Computed values

lead selenite (PbSeO3) (space group P2_1/m), (11-2) face
functional: r2SCAN+rVV10
specific surface energy: 0.41 J m⁻²

Bi2TeS2 (space group P321)
functional: HSE06
calculated minimum direct energy gap: 1.36 eV

Tb19As7Se18 (space group P1)
functional: HSE06
remark: 4f levels left out
calculated minimum direct energy gap: 1.21 eV
calculated SOC-corrected band gap: 0.83 eV

Na7Ti12O28 (space group Pm)
functional: r²SCAN
remark: the magnetic order is undecided
highest magnetic moment on any atom: 0.66 Bohr magnetons
saturation magnetisation μ_0M_s: 0.02 T
energetic preference for ferromagnetism over the lowest-lying alternative ordering: 0.0 meV per magnetic atom

La2MoO6 (space group I4_1/acd)
functional: r2SCAN+U
volume: 15.0 Å3/atom
observed: La2MoO6 (I-42m): volume 14.85 Å³/atom (diffraction)

SiC (space group P63)
functional: r2SCAN, without spin-orbit coupling, over all directions
effective mass of electrons: 0.41 m_e
observed: SiC (alpha, wurtzite, P63mc): electron mass 0.6 m_e (300 K)

CaBiOBr2F (space group P4/nmm)
functional: a hybrid's calculation of manganese's light (HSE06 ΔSCF on r2SCAN+U's structure, scaled to measurement)
E_em(Mn²⁺): 2.14 eV

lanthanum dysprosium oxide (LaDyO3) (space group Pnma)
functional: r2SCAN+rVV10
volume: 15.1 Å3/atom

Ca6N2Te3 (space group R-3c), (11-20) face
functional: r2SCAN+rVV10
specific surface energy: 0.72 J m⁻²

zinc nitride fluoride (Zn2NF) (space group I-42d)
functional: r2SCAN+rVV10
net magnetic moment μ: 0.00 μB per atom

Sc2NH2 (space group R-3m)
functional: vdW-DF-cx
volume: 11.6 Å3/atom

Cu2HgGeTe2Se2 (space group C2), interstitial H
functional: the study of a defect (r2SCAN+rVV10, against HSE06's band edges)
defect formation energy at mid-gap under the most favorable growth conditions: 1.51 eV